DFT results

formula & space group & functional & volume [A^3/atom] & measured \\
\hline
baddeleyite-type tantalum oxide nitride & - & r2SCANh & 10.6 & volume 10.76 Å³/atom (diffraction) \\
CoAl₅B₆O₁₈ & P3̄, No. 147 & DFT-r2SCAN & 7.9 & - \\
NbHfP & Pnma, No. 62 & DFT-r2SCAN & 16.7 & - \\
Zr₄MgN₆ & P1̄, No. 2 & DFT-HSE06 & 12.7 & - \\
TiTa7 & R-3m & DFT-r2SCAN & 17.9 & - \\
SiAs3 & R-3m & DFT-r2SCAN & 26.1 & - \\
TiTa10Nb3C7 & P3m1 & DFT-r2SCAN & 13.8 & - \\
PbMgSc4S8 & F-43m & DFT-HSE06 & 23.2 & - \\